Calculated properties

With r2SCAN+D3(BJ), we obtain for tetragonal tantalum arsenide (#109) a V/N of 17 Å^3/atom. Calculations on orthorhombic Ag2 Ba1 S4 Sn1 (#23) with MACE-MPA-0 (machine-learned potential) yield a V/N of 26 Å^3/atom. When it is measured, the volume is 24.78 Å³/atom (diffraction).